Computed values

trigonal Si2GeSn (P3m1), -1.5% uniaxial strain along [1-100]; PET-OMAD-S (machine-learned potential); lowest optical phonon at the zone centre (negative if imaginary): 45.09 cm⁻¹
CdZn3S3Se (Pm); PET-MAD-S 1.6 (machine-learned potential); formation energy: -0.9 eV/atom
NbSbF (R3m); PBE+D3(BJ); volume: 19 Å³/atom
monoclinic HfSiP2Br2 (Pm), at 0.5 GPa; r2SCAN+D3(BJ); volume: 25 Å³/atom
monoclinic SnSiO4 (C2/m); PBEsol; mean electron effective mass: 0.56 m_e
cubic TiBaO3 (Pm-3m), started as Pm-3m; r2SCAN; calculated smallest direct gap: 2.281 eV; vs experiment: band gap = 3.41 eV (thermal gap from high-temperature equilibrium conductivity (above 600 C), conductivity minimum vs PO2)
trigonal AlIn2As3 (P3m1); r2SCAN; density: 5.023 g/cm³; mean distance to the nearest neighbour: 2.545 Å; lattice constant a: 4.215 Å; lattice constant c: 10.35 Å; mean distance from the As site to its 4 nearest neighbours: 2.584 Å
NaAgCl2 (P3m1); PBEsol; volume: 21 Å³/atom
monoclinic SnAl2Ga2O8 (C2/m), +1% biaxial strain in the (100) plane; r2SCAN+D3(BJ); calculated smallest direct gap: 3.610 eV
tetragonal Hf2PbBaO6 (I4mm); PW91; mean electron effective mass: 0.43 m_e
hexagonal CrPI (P-6m2); PBE; calculated band gap: 0.0 eV
hexagonal SnCdCa (P-62m); AM05; density of states within about 0.2 eV of the Fermi level: 0.135 states/eV per atom
TaTeF2 (P4/mmm); LDA+U; density of states within about 0.2 eV of the Fermi level: 0.515 states/eV per atom; mean Fermi velocity: 5.002 10⁵ m/s
trigonal Ga5In3P8 (P3m1); GFN1-xTB (tight binding); lowest optical phonon at the zone centre (negative if imaginary): 28.52 cm⁻¹
rhombohedral Al2PAs (R3m); r2SCAN; calculated band gap: 1.7 eV
orthorhombic MgGeN2 (Pna21), -1.5% biaxial strain in the (001) plane; PBE; static dielectric constant: 9
orthorhombic NbRuO4 (Cmmm), +1.2% uniaxial strain along [010]; MACE-MPA-0 (machine-learned potential); energy relative to the unstrained cell: 1.200 meV/atom; uniaxial stress, positive in tension: 2.756 GPa
tetragonal Al2GaInSb4 (P-4m2); PBE; volume: 32 Å³/atom
tetragonal Al4W (I4/m), +1.2% biaxial strain in the (100) plane; SevenNet-0 (machine-learned potential); energy relative to the unstrained cell: 0.901 meV/atom; mean in-plane stress, positive in tension: 0.807 GPa
monoclinic Pd4GeSi3 (Pm), +3.6% biaxial strain in the (001) plane; PBEsol; longest distance from Ge to its first shell of neighbours: 2.952 Å; strain normal to the (001) plane: -3.514 %
monoclinic Sn2Ge5Si (Pm), +4.5% uniaxial strain along [100]; PBE; energy relative to the unstrained cell: 13.98 meV/atom; uniaxial stress, positive in tension: 3.684 GPa
cubic Al7Pd3 (Im-3m); LDA; density: 5.213 g/cm³; mean distance to the nearest neighbour: 2.535 Å; lattice constant a: 8.651 Å; mean distance from the Pd site to its 9 nearest neighbours: 2.558 Å
Ba2YCo4O8 (Cmmm); MACE-MPA-0 (machine-learned potential); shear modulus (Hill average): 43.17 GPa; Young's modulus (Hill average): 112.2 GPa
δ-GaSe (P63mc), +1% uniaxial strain along [11-20]; r2SCAN; hole mass (harmonic mean over directions): 0.303 m_e; vs experiment: GaSe (P63mc): hole mass = 1.33 m_e (film, 2 layers, in the basal plane, room-temperature ARPES)